Q: What does r²SCAN give for lutetium indium fluoride (LuInF$_6$) in P2$_1$/m?
A: The theoretical density is 7.23 g/cc, the decomposition energy ΔE$_d$ (compound minus competing phases) is 12 meV/atom and the E$_{coh}$ per atom is 5.09 eV atom⁻¹.

Task: estimate the r2SCAN+rVV10 result for tetragonal Nd4PbTe3 in #139.
Answer: theoretical density 7.53 g/cc, decomposition energy ΔE$_d$ (compound minus competing phases) -5 meV/atom and density of states at the Fermi energy 0.40 per eV per atom

Q: What does r²SCAN give for Lu$_2$Ba$_3$O$_5$Cl$_2$ in I4/mmm?
A: The atomic volume is 19.6 A^3/atom.

Q: What does r²SCAN give for KSc(C$_2$O$_4$)$_2$·4H$_2$O in I4$_1$/a?
A: The theoretical band gap E$_g$ is 3.69 eV.

Q: What does r²SCAN give for HgAs$_2$O$_6$ in P$\bar{3}$1m?
A: The magnetic moment per atom is 0.00 Bohr magnetons per atom.

Q: What does r2SCAN+rVV10 give for Mg$_5$TeSe$_2$S$_2$ in I$\bar{4}$m2?
A: The ΔE$_f$ is -1.42 eV atom⁻¹.

Task: estimate the r²SCAN result for magnesium zinc sulfide (MgZnS$_2$) in R3m (no spin).
Answer: theoretical density 3.03 g/cc and E$_{coh}$ per atom 3.56 eV atom⁻¹

Q: What does r2SCAN+rVV10 give for lithium gallium sulfide (LiGa$_5$S$_8$) in C2?
A: The modulus of elasticity in shear is 28 GPa and the E-modulus is 71 GPa.

Q: What does r2SCAN+rVV10 give for Mn$_3$PdO$_8$·4H$_2$O in P$\bar{1}$?
A: The max. atomic moment is 2.52 μ_B, the magnetic polarization J is 0.00 T and the E(lowest non-FM order) − E(FM) is -19 meV per magnetic atom.

Q: What does r²SCAN give for barium silver telluride (Ba$_6$Ag$_5$Te$_9$) in Cm?
A: The theoretical density is 5.71 g/cc, the decomposition energy ΔE$_d$ (compound minus competing phases) is 60 meV/atom, the E$_{coh}$ per atom is 3.61 eV atom⁻¹ and the density of states at the Fermi energy is 0.37 per eV per atom.

Q: What does GGA-PBEsol give for strontium niobium oxide (Sr$_2$Nb$_2$O$_7$) in Fd$\bar{3}$m?
A: The ΔE$_f$ is -2.94 eV atom⁻¹.

Task: estimate the r2SCAN+rVV10 result for the (10-14) surface of Sb7Te in R-3m.
Answer: specific surface energy 0.31 J/m^2

Task: estimate the r²SCAN result for Zn$_2$Cd$_2$PSeSBr in P222$_1$.
Answer: r2SCAN high-frequency relative permittivity 6.03

Q: What does r²SCAN give for mercury beryllium selenide (HgBeSe$_2$) in I$\bar{4}$2d?
A: The atomic volume is 22.4 A^3/atom.

Task: estimate the r2SCAN+D4 result for a (001)-oriented surface of scandium tantalum sulfide (Sc$_2$TaS$_6$) in P$\bar{3}$1m.
Answer: specific surface energy 0.17 J/m^2

Q: What does r²SCAN give for YPb$_2$SbO$_6$ in P2/c?
A: The atomic volume is 14.5 A^3/atom.
Experimentally, YPb2SbO6 (C2/c) has a volume of 14.33 Å³/atom (300 K, diffraction).

Q: What does r²SCAN give for lithium aluminum hafnium nitride (LiAlHf$_2$N$_4$) in Pc?
A: The modulus of elasticity in shear is 84 GPa and the E-modulus is 214 GPa.

Task: estimate the GGA-PBEsol result for SnGeO$_3$ in R$\bar{3}$.
Answer: donor level depth E$_C$ − E$_D$ (hydrogenic model) 175.5 meV, effective donor Bohr radius a$_D$ 4.1 Å, shallow-acceptor binding energy (hydrogenic effective-mass model) 96.1 meV, effective Bohr radius of a hydrogenic acceptor 7.2 Å and static dielectric constant for point-charge screening 10.3

Task: estimate the G0W0 from HSE06 result for the Ru-Ta-In compound Ru$_2$TaIn in Fm$\bar{3}$m (start: HSE06).
Answer: smallest direct quasiparticle gap from G0W0 on top of HSE06 0.31 eV and smallest vertical gap relative to the band gap E$_g$, both from HSE06-based G₀W₀ 0.26 eV

Task: estimate the r²SCAN result for lanthanum bismuth gallium oxide (La$_3$Bi$_2$Ga$_3$O$_{12}$) in Ia$\bar{3}$d.
Answer: ΔE$_f$ -2.51 eV atom⁻¹

Q: What does r²SCAN give for ScHf5O11(OH) in P21/c?
A: The magnetic moment per atom is 0.00 Bohr magnetons per atom.

Task: estimate the r²SCAN result for TlSi24As8 in P-3m1.
Answer: atomic volume 23.7 A^3/atom

Q: What does r²SCAN give for tungsten silicide (WSi) in P4/mmm?
A: The magnetic moment per atom is 0.00 Bohr magnetons per atom.

Q: What does r²SCAN give for a (10$\bar{1}$2)-oriented surface of lanthanum copper silicide (LaCu$_2$Si) in P6$_3$/mmc?
A: The specific surface energy is 1.25 J/m^2.

Task: estimate the r²SCAN result for the Hf-Cu compound HfCu in Cmcm.
Answer: atomic volume 16.8 A^3/atom

Q: What does r2SCAN+rVV10 give for cesium tin telluride (Cs$_4$Sn$_2$Te$_7$) in C2?
A: The theoretical density is 4.59 g/cc, the decomposition energy ΔE$_d$ (compound minus competing phases) is 27 meV/atom and the E$_{coh}$ per atom is 2.92 eV atom⁻¹.
Measurements on Cs4Sn2Te7 (monoclinic) find a density of 4.62 g/cm³ (directly measured).

Q: What does r²SCAN give for Mo$_3$CH$_3$ in P3m1?
A: The theoretical density is 8.48 g/cc, the decomposition energy ΔE$_d$ (compound minus competing phases) is 157 meV/atom, the E$_{coh}$ per atom is 4.50 eV atom⁻¹ and the density of states at the Fermi energy is 0.23 per eV per atom.

Task: estimate the r2SCAN, from the Fermi surface result for the Os-Al compound OsAl in Pm$\bar{3}$m.
Answer: average unscreened plasma frequency 8.60 eV

Task: estimate the r2SCAN+rVV10 result for PdSr$_2$HO$_2$ in Immm.
Answer: atomic volume 14.4 A^3/atom

Q: What does the study of doping limits (r2SCAN, against HSE06's band edges) give for delafossite ScAgO$_2$?
A: The Fermi-level limit for hole doping, measured upward from the top of the valence band is -0.58 eV and the n-type doping limit below the CBM is 1.07 eV.

Task: estimate the r2SCAN+rVV10 result for sodium silver aluminum selenide (NaAgAl$_2$Se$_4$) in I$\bar{4}$.
Answer: theoretical density 4.14 g/cc, decomposition energy ΔE$_d$ (compound minus competing phases) 15 meV/atom and E$_{coh}$ per atom 3.77 eV atom⁻¹

Task: estimate the r²SCAN result for titanium nitride (Ti$_8$N$_7$) in Fm$\bar{3}$m.
Answer: theoretical band gap E$_g$ 0.00 eV